Calculated properties

- MgSbSe₂Cl (space group P2₁/m): HSE06+D3 high-frequency dielectric constant 6.30, lowest optical phonon frequency at Γ 52 1/cm, wavenumber of the highest vibrational mode at the Brillouin zone center with TO–LO splitting 343 1/cm
- Mn5Ti4O18 (space group P-1): PBEsol+U high-frequency dielectric constant 8.08, lowest optical phonon frequency at Γ 108 1/cm, wavenumber of the highest vibrational mode at the Brillouin zone center with TO–LO splitting 781 1/cm, birefringence in the static limit 2.12, lowest polar phonon frequency 132 1/cm
- Li₂TiS₃ (space group R-3): r2SCAN meta-GGA high-frequency dielectric constant 9.58, lowest optical phonon frequency at Γ 103 1/cm, wavenumber of the highest vibrational mode at the Brillouin zone center with TO–LO splitting 435 1/cm, lowest polar phonon frequency 117 1/cm, birefringence in the static limit 3.78
- TbFeO₃ (space group R3c): HSE06, on the structure from r2SCAN+U high-frequency dielectric constant 4.93 [lab value: TbFeO3 (orthorhombic perovskite, Pnma): electronic permittivity 4.79 (single crystal, along b, 300 K, infrared reflectivity fit)]
- Ca2AlVO6 (space group P21/c): r2SCAN+U high-frequency dielectric constant 5.57, lowest optic-mode frequency ω_opt,min 121 1/cm, wavenumber of the highest vibrational mode at the Brillouin zone center with TO–LO splitting 828 1/cm, highest principal index of refraction 2.37, max. principal BEC of V 7.02 e
- LuZn₃Hf₃F₂₁ (space group Cmc2₁): PBE0 high-frequency dielectric constant 1.98, lowest optical phonon frequency at Γ -13 1/cm, wavenumber of the highest vibrational mode at the Brillouin zone center with TO–LO splitting 661 1/cm
- Pb₄MgSeS₄ (space group I4/m): r2SCAN meta-GGA high-frequency dielectric constant 11.15, lowest optical phonon frequency at Γ 33 1/cm, wavenumber of the highest vibrational mode at the Brillouin zone center with TO–LO splitting 272 1/cm, average polar-mode frequency ⟨ω⟩ 38 1/cm
- LiCaBr₃Cl₂ (space group Ima2): HSEsol high-frequency dielectric constant 4.15, lowest optical phonon frequency at Γ 23 1/cm, wavenumber of the highest vibrational mode at the Brillouin zone center with TO–LO splitting 406 1/cm
- NaSnCl3 (space group R3c): r2SCAN meta-GGA high-frequency dielectric constant 3.29
- Mg3ZnO4 (space group Pm-3m): r2SCAN meta-GGA high-frequency dielectric constant 3.43, lowest optical phonon frequency at Γ 189 1/cm, wavenumber of the highest vibrational mode at the Brillouin zone center with TO–LO splitting 675 1/cm
- K₂MgTe₂ (space group Cmc2₁): r2SCAN meta-GGA high-frequency dielectric constant 4.15
- Pb6ZrTe8 (space group Fm-3m): r2SCAN meta-GGA high-frequency dielectric constant 18.25
- ScNb₃O₆ (space group R-3): PBEsol+U, on the structure from r2SCAN high-frequency dielectric constant 8.96
- CuSi2P3 (space group Cc): r2SCAN meta-GGA high-frequency dielectric constant 12.68, lowest optical phonon frequency at Γ 95 1/cm, wavenumber of the highest vibrational mode at the Brillouin zone center with TO–LO splitting 535 1/cm, average polar-mode frequency ⟨ω⟩ 317 1/cm
- LiTiNbO5 (space group Cmc21): r2SCAN meta-GGA high-frequency dielectric constant 4.66, lowest optic-mode frequency ω_opt,min 77 1/cm, wavenumber of the highest vibrational mode at the Brillouin zone center with TO–LO splitting 903 1/cm, highest principal index of refraction 2.22, max. principal BEC of Nb 7.24 e
- CsCuZnTiS₄ (space group P2): HSEsol high-frequency dielectric constant 3.91, lowest optical phonon frequency at Γ 42 1/cm, wavenumber of the highest vibrational mode at the Brillouin zone center with TO–LO splitting 488 1/cm
- In₅Ge₅Si₅AsP₄ (space group Pmn2₁): r2SCAN meta-GGA high-frequency dielectric constant 12.08
- MgTe₂ (space group Pnnm): HSEsol high-frequency dielectric constant 8.24, lowest optical phonon frequency at Γ 36 1/cm, wavenumber of the highest vibrational mode at the Brillouin zone center with TO–LO splitting 269 1/cm
- NaInTe₂ (space group I4/mcm): r2SCAN meta-GGA high-frequency dielectric constant 8.19
- Li₂Sn₂Te₃ (space group R-3m): r2SCAN meta-GGA high-frequency dielectric constant 15.34
- MnNb2O6 (space group Pbcn): PBEsol+U high-frequency dielectric constant 5.62, lowest optical phonon frequency at Γ 66 1/cm, wavenumber of the highest vibrational mode at the Brillouin zone center with TO–LO splitting 857 1/cm, birefringence in the static limit 1.35, lowest polar phonon frequency 125 1/cm
- BaRe₂O₈ (space group P-3): r2SCAN meta-GGA high-frequency dielectric constant 2.55, lowest optical phonon frequency at Γ 17 1/cm, wavenumber of the highest vibrational mode at the Brillouin zone center with TO–LO splitting 1017 1/cm
- B-type Sc₂O₃: r2SCAN meta-GGA high-frequency dielectric constant 4.63, lowest optical phonon frequency at Γ 120 1/cm, wavenumber of the highest vibrational mode at the Brillouin zone center with TO–LO splitting 738 1/cm, average polar-mode frequency ⟨ω⟩ 228 1/cm [lab value: Sc2O3 (Ia-3): electronic permittivity 3.96 (square of refractive index)]
- Cu₃Al₁₃O₂₆H₁₀ (space group R-3m): r2SCAN meta-GGA high-frequency dielectric constant 3.51, lowest optical phonon frequency at Γ 15 1/cm, wavenumber of the highest vibrational mode at the Brillouin zone center with TO–LO splitting 2069 1/cm, average polar-mode frequency ⟨ω⟩ 278 1/cm